Computed values

β-iron monoboride (Pnma, No. 62), (001) in-plane biaxial strain of -1%
functional: GGA-PBE
D(E) averaged from about 0.2 eV below to about 0.2 eV above EF: 0.801 states/eV per atom
spin polarization ratio near the Fermi energy: -72.44 %
max. atomic spin moment ms: 1.220 Bohr magnetons
E(ε) − E(0): 2.617 meV atom⁻¹
mean in-plane stress (negative in compression): -5.135 GPa
observed: unstrained FeB (Pnma): ordered moment = 1.1 μB (for Fe, 4 K, magnetisation)

CoRu (R-3m, No. 166)
functional: GGA-PBEsol
remark: not the ground state; doubtful
net spin moment: 0.3 μ_B/atom

ZrCu2Au (Fm-3m, No. 225)
functional: GGA-PBEsol
ΔEf: -0.3 eV atom⁻¹

YSc2InN4 (I4/mmm)
functional: GGA-PBE
remark: doubtful
hole eff. mass (directional harmonic avg.): 0.535 m0

NbNiSi (F-43m, No. 216), (111) in-plane biaxial strain of -2.25%
functional: LDA (VWN)
D(E) averaged from about 0.2 eV below to about 0.2 eV above EF: 0.882 states/eV per atom
average band velocity magnitude at EF: 3.221 10⁵ m/s

BaCu (Pm-3m)
functional: r2SCAN+D4
remark: doubtful: it includes the strain energy of another functional's geometry
relative energy E_rel (reference: P63/mmc structure): 148.1 meV atom⁻¹

CoNiGeSi (P21), -3% biaxial strain in the (010) plane
functional: GGA-PBE
D(E) averaged from about 0.2 eV below to about 0.2 eV above EF: 0.458 states/eV per atom

Ru (elemental ruthenium) (P63/mmc, No. 194)
functional: r²SCAN
remark: doubtful
D(E) averaged from about 0.2 eV below to about 0.2 eV above EF: 1.018 states/eV per atom

ZrSn3S8 (R-3m, No. 166), uniaxial ε_[0001] = +1.6%, ε⊥ = 0
functional: GGA-PBE
theoretical minimum direct band gap: 0.687 eV

NbSiC2 (P63mc, No. 186)
functional: PET-OMAD-S (machine-learned potential)
G_Hill: 76.49 GPa
E_Hill: 202.8 GPa
C11: 327.3 GPa
C12: 116.3 GPa
C13: 118.0 GPa
C33: 392.9 GPa

antiperovskite Cr3PtN
functional: GGA-PBE
D(E) averaged from about 0.2 eV below to about 0.2 eV above EF: 1.329 states/eV per atom
spin polarization ratio near the Fermi energy: 5.91 %
max. atomic spin moment ms: 0.430 Bohr magnetons

TlNbO4 (Cmmm)
functional: HSE
theoretical minimum direct band gap: 2.871 eV

cuprite (red copper oxide)
functional: r2SCAN+D4
bulk elastic modulus: 133 GPa
observed: bulk modulus = 112 GPa (cuprite, simple cubic, quoted earlier experiment)

WNbS3Se, sheet
functional: DFT-LDA
D(E) averaged from about 0.2 eV below to about 0.2 eV above EF: 0.527 states/eV per atom

rock-salt sodium bromide, (001) in-plane biaxial strain of +1.2%
functional: GGA-PBE
calculated density: 3.073 g/cm³
average distance from each atom to its closest neighbor: 2.994 Å
shortest Na–neighbor distance in the first coordination shell: 2.994 Å
longest Na–neighbour distance in the first coordination sphere: 3.047 Å
(001) out-of-plane strain: -0.567 %
observed: unstrained NaBr (cubic, Fm-3m): density = 3.203 g/cm³ (298 K)

CoNi2Si6 (I4/mmm, No. 139), +4.5% [001]/[100] shear strain
functional: GGA-PBE
D(E) averaged from about 0.2 eV below to about 0.2 eV above EF: 0.178 states/eV per atom
E(ε) − E(0): 8.229 meV atom⁻¹
shearing stress: 4.503 GPa

CdAl4O7 (C2/c, No. 15), uniaxial strain ε = +2.4% along [100]
functional: GGA-PBEsol
atomic volume: 12 Å³/atom

CuNiO2 (P4/mmm)
functional: GGA-PBE
remark: doubtful
atomic volume: 9 Å³/atom

Sr2HfRuO6 (C2/m, No. 12), (100) in-plane biaxial strain of +1%
functional: GGA-PBE
net spin moment: 0.2 μ_B/atom

ZnCdTe2 (P-4m2, No. 115), (001) in-plane biaxial strain of +2.4%
functional: PBEsol+D3(BJ)+U
theoretical Eg: 1.1 eV

CrAuZn2 (P4/mmm, No. 123)
functional: PET-OMat-S (machine-learned potential)
remark: not the ground state
frequency of the lowest Γ-point optical mode (negative values denote imaginary frequencies): 96.69 cm⁻¹

MoPtSe4 (P-6m2), at 1.5 GPa
functional: rev-vdW-DF2
cell parameter a: 3.358 Å
length of lattice vector c: 12.41 Å
calculated density: 8.313 g/cm³
average distance from each atom to its closest neighbor: 2.553 Å
mean distance between the platinum site and the 6 closest atoms: 2.556 Å

Sc3Ga2AlN6 (P3m1, No. 156), (0001) in-plane biaxial strain of +1.5%
functional: GGA-PBE
remark: doubtful
hole eff. mass (directional harmonic avg.): 3.024 m0

Zn2AsF (R3m), at 10 GPa
functional: GGA-PBEsol
volume change: -13.63 %

fcc metallic silver
functional: LAK
D(E) averaged from about 0.2 eV below to about 0.2 eV above EF: 0.273 states/eV per atom
average band velocity magnitude at EF: 14.45 10⁵ m/s

MgNi6O8 (P-1)
functional: PBE+U
max. atomic spin moment ms: 1.720 Bohr magnetons

Ba3HfZrSnO9 (Amm2, No. 38)
functional: MACE-MPA-0 (machine-learned potential)
ΔEf: -3.1 eV atom⁻¹

BaZnNF (P4/nmm, No. 129)
functional: SevenNet-0 (machine-learned potential)
atomic volume: 17 Å³/atom

Al2InGa3As6 (P31m, No. 157), (0001) in-plane biaxial strain of +1.6%
functional: GGA-PBEsol
cell parameter a: 7.110 Å
length of lattice vector c: 6.615 Å
calculated density: 4.745 g/cm³
average distance from each atom to its closest neighbor: 2.480 Å
shortest As–neighbor distance in the first coordination shell: 2.456 Å
longest As–neighbour distance in the first coordination sphere: 2.633 Å

InGaP2 (P3m1, No. 156), (0001) in-plane biaxial strain of +1.6%
functional: PET-OMat-S (machine-learned potential)
frequency of the lowest Γ-point optical mode (negative values denote imaginary frequencies): 61.88 cm⁻¹

Ag2AlInTe4 (I-4), +0.8% biaxial strain in the (001) plane
functional: HSE06@PBE
theoretical Eg: 1.4 eV

HfZr2N3 (C2/m, No. 12), uniaxial ε_[001] = -3%, ε⊥ = 0
functional: SevenNet-0 (machine-learned potential)
E(ε) − E(0): 14.09 meV atom⁻¹
uniaxial normal stress (compression negative): -12.85 GPa